First-principles data

At the SCAN0 level, silylpotassium in P21/m (on the lattice of RbSiH3) shows a computed electronic band gap of 3.85 eV.
According to HSE12, the Pt-Cu-Al compound PtCuAl in P-3m1 has an atomic volume of 13.7 Å^3/atom.
According to PET-OMAD-S (machine-learned potential), the Ti-Ir-Ga compound Ti3Ir2Ga3 in P-62m has an atomic volume of 15.4 Å^3/atom.
At the r2SCAN level, barium indium oxide (BaIn2O4) in Fd-3m shows a computed minimum vertical band gap of 2.364 eV. In experiments on BaIn2O4 (monoclinic, P21/c), the band gap is 2.8 eV (powder, diffuse reflectance).
At the r2SCAN level, Ag2CuAsTe4 in I-4 (+2% biaxial strain in the (110) plane, other dimensions held) shows a DOS within ~0.2 eV of EF of 0.261 states/eV per atom, a strain energy per atom of 7.620 meV per atom and a mean biaxial stress (tension positive) of 1.941 GPa.
According to MS-B86bl, Ag3Co4Si4 in I-43m has a formation energy per atom of -0.01 eV atom⁻¹.
According to PET-OMAD-S (machine-learned potential), ScCuZnAl in F-43m has a min. optical phonon freq. at Γ (imag. as negative) of 127.1 cm⁻¹.
At the r2SCAN level, KH3N3C3O3Cl in R3m (remark: doubtful) shows an effective mass of electrons of 6.80 m_e.